LiCuIn2Se4 (I-4, no. 82), under biaxial strain of -1.2% in the (001) plane by hybrid DFT (HSE06) => calculated Eg (direct) 1.375 eV [observed: unstrained LiCuIn2Se4 (alloy, I-42d): band gap 1.5 eV]